Simulation summary

orthorhombic perovskite GaLaO₃ | PET-OMat-S (machine-learned potential) | volume: 12.3 Å³ per atom [expt.: volume 11.78 Å³/atom (diffraction)]
tetragonal SnHf₃O₈ (P-4m2) | GGA-PBEsol | volume: 11.0 Å³ per atom
Sc2TiBiO6 (R3) | GGA-PBE | volume: 12.7 Å³ per atom
TiWNi2 (P4/mmm) | GGA-PBEsol | volume: 12.9 Å³ per atom
orthorhombic SnGe₂SiO₈ (Pmmm), (001)-plane biaxial strain: +0.75% | MACE-MPA-0 (machine-learned potential) | volume: 10.2 Å³ per atom
monoclinic Al₄Ni (C2/m), pressure: 5 GPa | LDA | volume: 13.6 Å³ per atom
tetragonal W₂ZrN₃ (I4/mmm) | optB86b-vdW | volume: 10.7 Å³ per atom
TmFe6Sn6 (P6/mmm) | GGA-PBE | volume: 17.4 Å³ per atom
rhombohedral AlGaO₃ (R32), pressure: 7.5 GPa | PET-OMAD-S (machine-learned potential) | volume: 8.9 Å³ per atom
orthorhombic NbNaO₃ (Pnma) | GGA-PBEsol | volume: 11.7 Å³ per atom [expt.: NbNaO3 (Pbcm): volume 11.88 Å³/atom (diffraction)]
LaErPAs (R3m), +1.5% uniaxial strain along [0001] | GGA-PBE | volume: 26.3 Å³ per atom
tetragonal PtF₂ (P4₂/mnm) | MACE-MPA-0 (machine-learned potential) (remark: doubtful: it relaxed to a cell whose proportions differ from the given one's by over 8%) | volume: 14.9 Å³ per atom
orthorhombic Sn₃SSe₂ (Immm) | LDA | volume: 24.8 Å³ per atom
MgCd3Te4 (P3m1), +3% uniaxial strain along [11-20] | GGA-PBE | volume: 35.9 Å³ per atom
tetragonal Mg₄S₂TeSe (P-4m2) | GGA-PBEsol | volume: 25.8 Å³ per atom
GeSi4C5 (R3m) | GGA-PBE | volume: 10.8 Å³ per atom
In2GaPSb2 (I-4m2), -2% uniaxial strain along [001] | PET-OMAD-S (machine-learned potential) | volume: 29.2 Å³ per atom
L12 LuAl3 (Pm-3m) | PET-OMAD-S (machine-learned potential) | volume: 17.9 Å³ per atom
orthorhombic Zr₂PbBaO₆ (Pmm2), under uniaxial strain of +0.8% in the [001] direction | GGA-PBEsol | volume: 14.6 Å³ per atom
Ba2ZrTiO6 (Pmm2), -0.75% biaxial strain in the (001) plane | GGA-PBE | volume: 14.3 Å³ per atom
tetragonal Ga₂Co₆Mn₃Si (I4/mmm), (001)-plane biaxial strain: -0.5% | GGA-PBEsol | volume: 11.0 Å³ per atom
cubic AlFe₃ (Fm-3m) | LDA | volume: 10.8 Å³ per atom
Ge2Si5C5 (Cm), at 12 GPa | LDA | volume: 11.6 Å³ per atom
MgHgZnTe3 (Cm) | r²SCAN | volume: 32.5 Å³ per atom